Task: estimate the DFT-r2SCAN result for face-centered cubic palladium (at 5 GPa).
Answer: V/N 14.6 Å³/atom
Experiment gives Pd (Fm-3m) at ambient pressure a volume of 14.71 Å³/atom (diffraction).

Task: estimate the DFT-PBEsol result for Pb<sub>3</sub>SnSe<sub>2</sub>Te<sub>2</sub> [Pm, no. 6].
Answer: V/N 30.8 Å³/atom